{"formula": "CaMnO3", "sg": "Pnma", "case": "spins ferromagnetic", "xc": "PBEsol", "maximum local spin moment [μB]": 2.634, "experimental value": "CaMnO3 (orthorhombic perovskite, Pnma): ordered moment 2.75 μB (for Mn)"}
{"formula": "GaAlN2", "sg": "P3m1", "xc": "HSE06@PBE", "calculated direct band gap [eV]": 3.887}
{"formula": "SnSi3CGe3", "sg": "Cm, no. 8", "case": "-1.5% (010) biaxial strain", "xc": "GFN1-xTB (tight binding)", "electronic DOS in a window of about ±0.2 eV centered on the Fermi energy [states/eV per atom]": 0.118, "strain energy Es [meV per atom]": 4.385, "⟨σ∥⟩ (tension positive) [GPa]": -2.335}
{"formula": "ordered Cd0.5Hg0.5Br2", "sg": "P-4m2, no. 115", "xc": "r2SCAN", "remark": "doubtful: it includes the strain energy of another functional's geometry", "heat of formation [eV per atom]": -0.90}
{"formula": "RuPdIr2Ge4", "sg": "Pm, no. 6", "xc": "SevenNet-0 (machine-learned potential)", "remark": "doubtful: it relaxed to a cell whose proportions differ from the given one's by over 8%", "bulk modulus B0 [GPa]": 132}
{"formula": "L12 Ni3Fe", "sg": "Pm-3m, no. 221", "xc": "LAK", "electronic DOS in a window of about ±0.2 eV centered on the Fermi energy [states/eV per atom]": 0.501, "average band velocity magnitude at EF [10⁵ m/s]": 4.222, "spin polarization around the Fermi energy [%]": -50.64, "maximum local spin moment [μB]": 3.284, "experimental value": "ordered moment 2.97 μB (Cu3Au type, for Fe, ordered, neutron diffraction)"}
{"formula": "ordered WSe1.25Te0.75", "sg": "P3m1, no. 156", "xc": "LDA", "remark": "doubtful: it includes the strain energy of another functional's geometry", "heat of formation [eV per atom]": -0.38}
{"formula": "Hf3Ru2CoAs3", "sg": "Amm2, no. 38", "case": "+0.75% (001) biaxial strain", "xc": "PBE", "unit cell dimension a [Å]": 3.942, "cell length b [Å]": 11.46, "c-axis length [Å]": 6.382, "density [g cm⁻³]": 11.77, "average nearest-neighbor distance [Å]": 2.543, "shortest Ru–neighbor distance in the first coordination shell [Å]": 2.515}
{"formula": "ordered Mg0.375Zn0.625O", "sg": "Cm, no. 8", "xc": "mBJ", "harmonic mean of the directional hole effective masses [mₑ]": 1.296}
{"formula": "IrO2", "case": "ultrathin sheet", "xc": "optB88-vdW", "E_vac − EF [eV]": 6.79}
{"formula": "Pd", "sg": "Fm-3m", "xc": "optB88-vdW", "electronic DOS in a window of about ±0.2 eV centered on the Fermi energy [states/eV per atom]": 2.212, "average band velocity magnitude at EF [10⁵ m/s]": 2.776, "G_VRH [GPa]": 44.15, "isotropic Young's modulus in the Voigt–Reuss–Hill (VRH) scheme [GPa]": 121.9, "elastic modulus C11 [GPa]": 201.9, "elastic modulus C12 [GPa]": 154.7, "experimental value": "shear modulus 44 GPa (ultrasonic pulse-echo overlap), Young's modulus 121 GPa (fcc, 293 K, dynamic), C11 227.1 GPa (single crystal, 300 K), C12 176.04 GPa (single crystal, 300 K)"}
{"formula": "BiSbSTe2", "sg": "R3m, no. 160", "case": "+2.4% (0001) biaxial strain, out-of-plane dimension fixed", "xc": "PBE+D3(BJ)", "average nearest-neighbor distance [Å]": 2.957, "shortest Bi–neighbor distance in the first coordination shell [Å]": 3.053, "largest Bi–ligand distance in the first coordination shell [Å]": 3.302}
{"formula": "FeO", "sg": "Fm-3m, no. 225", "case": "+1.6% (111) biaxial strain", "xc": "r2SCAN", "magnetic moment per atom [Bohr magnetons per atom]": 2.00}
{"formula": "Zr2Ni", "sg": "I4/mcm, no. 140", "case": "under an applied pressure of 4 GPa", "xc": "PBEsol", "remark": "without LO-TO splitting", "top zone-centre optical mode [cm⁻¹]": 243}
{"formula": "MgO2", "sg": "Pa-3, no. 205", "case": "+0.5% (110) biaxial strain", "xc": "PET-MAD-S 1.6 (machine-learned potential)", "cell volume per atom [Å³ per atom]": 9.5}
{"formula": "WTi4C5", "sg": "R-3m, no. 166", "case": "[0001] axis strained uniaxially by +2.4%", "xc": "PBE", "electronic DOS in a window of about ±0.2 eV centered on the Fermi energy [states/eV per atom]": 0.224, "strain energy Es [meV per atom]": 7.990, "axial stress under uniaxial loading (tensile positive) [GPa]": 10.58}
{"formula": "Y3Hf3CoHg2", "sg": "Amm2, no. 38", "xc": "RPBE", "remark": "doubtful: it includes the strain energy of another functional's geometry", "heat of formation [eV per atom]": -0.08}
{"formula": "Pt4B3", "sg": "C2/c, no. 15", "xc": "PET-OMat-S (machine-learned potential)", "heat of formation [eV per atom]": -0.09}
{"formula": "PdNiGe2", "sg": "Pmn21, no. 31", "case": "-2.4% (010) biaxial strain", "xc": "MACE-MPA-0 (machine-learned potential)", "cell volume per atom [Å³ per atom]": 14.8}
{"formula": "YScGaN3", "sg": "I4mm, no. 107", "xc": "GW (G0W0@PBE)", "calculated E_gap [eV]": 1.33}
{"formula": "HfZr3C3N", "sg": "R3m", "xc": "PET-OMat-S (machine-learned potential)", "G_VRH [GPa]": 162.1, "isotropic Young's modulus in the Voigt–Reuss–Hill (VRH) scheme [GPa]": 391.9, "elastic modulus C11 [GPa]": 439.2, "elastic modulus C12 [GPa]": 115.1, "elastic modulus C13 [GPa]": 120.6, "elastic modulus C33 [GPa]": 426.3}
{"formula": "Ti3Ta5C4", "sg": "P3m1, no. 156", "xc": "r2SCAN", "cell volume per atom [Å³ per atom]": 13.4}
{"formula": "Au4N3Br2Cl", "sg": "C2, no. 5", "case": "[100] axis strained uniaxially by -1.5%", "xc": "r2SCAN", "largest N–ligand distance in the first coordination shell [Å]": 2.079, "mean transverse normal strain [%]": 0.527}
{"formula": "ordered W0.5Mo0.5Te2", "sg": "Cm, no. 8", "case": "+2% (100) biaxial strain", "xc": "rev-vdW-DF2", "unit cell dimension a [Å]": 14.06, "cell length b [Å]": 3.627, "c-axis length [Å]": 6.284, "density [g cm⁻³]": 8.281, "average nearest-neighbor distance [Å]": 2.753, "shortest W–neighbor distance in the first coordination shell [Å]": 2.750}
{"formula": "TaMoS4", "sg": "P-6m2, no. 187", "case": "+1.2% (0001) biaxial strain", "xc": "RPBE", "electronic DOS in a window of about ±0.2 eV centered on the Fermi energy [states/eV per atom]": 0.387}
{"formula": "Nd2CuO4", "sg": "I4/mmm, no. 139", "case": "+4.5% strain along the [100] axis, no transverse cell relaxation", "xc": "PBEsol", "calculated E_gap [eV]": 0.00}
{"formula": "WTi3O8", "sg": "C2/m, no. 12", "case": "+2% (001) biaxial strain, out-of-plane dimension fixed", "xc": "r2SCAN", "remark": "doubtful: the average over energy may be far from the value at the Fermi level itself, and can even change the other way", "electronic DOS in a window of about ±0.4 eV centered on the Fermi energy [states/eV per atom]": 0.380, "spin polarization around the Fermi energy [%]": 66.22}
{"formula": "SrMgFeH6", "sg": "F-43m, no. 216", "case": "constrained to the BaMgFeH6 lattice", "xc": "PBEsol", "average nearest-neighbor distance [Å]": 1.808, "⟨dNN⟩ (Sr site, 12-fold coordination) [Å]": 2.561}
{"formula": "WReTe4", "sg": "P-6m2, no. 187", "xc": "LDA", "electronic DOS in a window of about ±0.2 eV centered on the Fermi energy [states/eV per atom]": 0.582}
{"formula": "NbMo3S8", "sg": "P-6m2, no. 187", "case": "-3% (0001) biaxial strain", "xc": "GFN1-xTB (tight binding)", "remark": "doubtful: it relaxed to a cell whose proportions differ from the given one's by over 8%", "cell volume per atom [Å³ per atom]": 16.5}
{"formula": "CdHgSTe", "sg": "R3m", "xc": "LDA", "cell volume per atom [Å³ per atom]": 28.7}
{"formula": "WReS6", "sg": "P4/mmm, no. 123", "xc": "PBEsol", "heat of formation [eV per atom]": 0.15}